With r2SCAN meta-GGA, we obtain for MoNbTa (Imma) (fixed ZrNbMo cell) a density of states within about 0.2 eV of the Fermi level of 0.450 states/eV per atom, a Drude plasma energy (mean over directions) of 4.317 eV and a resistivity times mean free path, ρλ (mean over directions) of 15.95 10⁻¹⁶ Ω m². Calculations on Ge6Ta2Zr (C222) with HSE06 hybrid DFT yield a density of states within about 0.2 eV of the Fermi level of 0.196 states/eV per atom. Calculations on MoPt2-type Pt2W (under an applied pressure of 4 GPa) with AM05 yield a density of states within about 0.2 eV of the Fermi level of 0.536 states/eV per atom and a mean Fermi velocity of 5.818 10⁵ m/s. Calculations on Al2CuPt2 (P3m1) with r2SCAN meta-GGA yield a density of states within about 0.2 eV of the Fermi level of 0.442 states/eV per atom, a Drude plasma energy (mean over directions) of 6.284 eV, a Drude plasma energy (in the basal plane) of 6.992 eV, a Drude plasma energy (along c) of 4.549 eV, a resistivity times mean free path, ρλ (mean over directions) of 9.842 10⁻¹⁶ Ω m² and a resistivity times mean free path, ρλ (in the basal plane) of 8.298 10⁻¹⁶ Ω m². Calculations on C2GeMo (P3m1) (fixed MoSiC2 cell) with HSE06 hybrid DFT yield a density of states within about 0.2 eV of the Fermi level of 0.291 states/eV per atom. With r2SCAN meta-GGA, we obtain for D03 Mg3Y (Fm-3m) (remark: doubtful: the k-mesh, or the interpolation on it, may be too coarse) a density of states within about 0.2 eV of the Fermi level of 0.425 states/eV per atom and a mean Fermi velocity of 6.876 10⁵ m/s. Calculations on SiTa2 (I4/mcm) ((110)-plane biaxial strain: +2.4%) with r2SCAN+rVV10 yield a density of states within about 0.2 eV of the Fermi level of 0.517 states/eV per atom. Calculations on BaCaLa2Cu (P4/mmm) with HSE06 hybrid DFT yield a density of states within about 0.2 eV of the Fermi level of 1.128 states/eV per atom. With r2SCAN+SOC, we obtain for MoSi2-type PdTi2 (-2.25% axial strain in the [100] direction) a density of states within about 0.2 eV of the Fermi level of 0.622 states/eV per atom, a mean Fermi velocity of 4.215 10⁵ m/s, an energy relative to the unstrained cell of 4.153 meV/atom and a uniaxial stress, positive in tension of -3.465 GPa. Calculations on ordered ZrAl0.5In0.5 (I4/mmm) with r2SCAN+SOC yield a density of states within about 0.2 eV of the Fermi level of 0.619 states/eV per atom and a mean Fermi velocity of 4.786 10⁵ m/s. Calculations on CuTi2 (I4/mmm) with DFT-LDA yield a density of states within about 0.2 eV of the Fermi level of 0.632 states/eV per atom and a mean Fermi velocity of 3.255 10⁵ m/s. With DFT (PBEsol), we obtain for As2Mn2Sr (P-3m1) (fixed SrMn2P2 cell) a density of states within about 0.2 eV of the Fermi level of 0.669 states/eV per atom, a spin polarisation near the Fermi level of 26.17 % and a largest spin moment on one atom of 1.907 μB. In the lab, unstrained As2Mn2Sr (trigonal CaAl2Si2-type, P-3m1) shows an ordered moment of 3.6 μB (for Mn, neutron diffraction). Calculations on CuNbSn (P63/mmc) with r2SCAN-L yield a density of states within about 0.2 eV of the Fermi level of 0.955 states/eV per atom. With DFT (PBEsol), we obtain for TiPt2Se4Te2 (P-3m1) (+1% uniaxial strain along [11-20]) a density of states within about 0.2 eV of the Fermi level of 0.374 states/eV per atom, a spin polarisation near the Fermi level of 46.95 % and a largest spin moment on one atom of 0.351 μB. Calculations on Cd2Ti3 (R-3m) (fixed Ti3Al2 cell) with DFT (PBEsol) yield a density of states within about 0.2 eV of the Fermi level of 1.096 states/eV per atom, a spin polarisation near the Fermi level of 2.89 % and a largest spin moment on one atom of 0.729 μB. With r2SCAN meta-GGA, we obtain for F6NaRbZn (P312) (fixed RbNaHgF6 cell) (remark: doubtful: two programs disagree under PBEsol) a density of states within about 0.2 eV of the Fermi level of 1.269 states/eV per atom. With DFT-LDA, we obtain for Cu2Sb-type AlGeMn (under an applied pressure of 15 GPa) a density of states within about 0.2 eV of the Fermi level of 0.600 states/eV per atom, a spin polarisation near the Fermi level of -38.87 % and a largest spin moment on one atom of 1.788 μB. Measurements on AlGeMn (P4/nmm) at ambient pressure find an ordered moment of 1.4 μB (powder, for Mn, neutron diffraction). Calculations on CSc3 (R-3c) with r2SCAN+rVV10 yield a density of states within about 0.2 eV of the Fermi level of 1.308 states/eV per atom. With optB88-vdW, we obtain for CdTi (P-6m2) a density of states within about 0.2 eV of the Fermi level of 0.801 states/eV per atom. With MS1, we obtain for AsRh2 (Fm-3m) a density of states within about 0.2 eV of the Fermi level of 0.323 states/eV per atom and a mean Fermi velocity of 8.700 10⁵ m/s. With DFT-LDA, we obtain for Sn2SiGe2 (R3m) a density of states within about 0.2 eV of the Fermi level of 0.087 states/eV per atom. With rVV10, we obtain for InSc2Zn (Fm-3m) a density of states within about 0.2 eV of the Fermi level of 0.844 states/eV per atom and a mean Fermi velocity of 2.554 10⁵ m/s. Calculations on Fe3GaIr4 (P4/mmm) with HISS yield a density of states within about 0.2 eV of the Fermi level of 0.179 states/eV per atom, a spin polarisation near the Fermi level of -42.36 % and a largest spin moment on one atom of 3.739 μB. Calculations on CNNbTa (Pmm2) with HSE12 yield a density of states within about 0.2 eV of the Fermi level of 0.392 states/eV per atom and a mean Fermi velocity of 4.808 10⁵ m/s.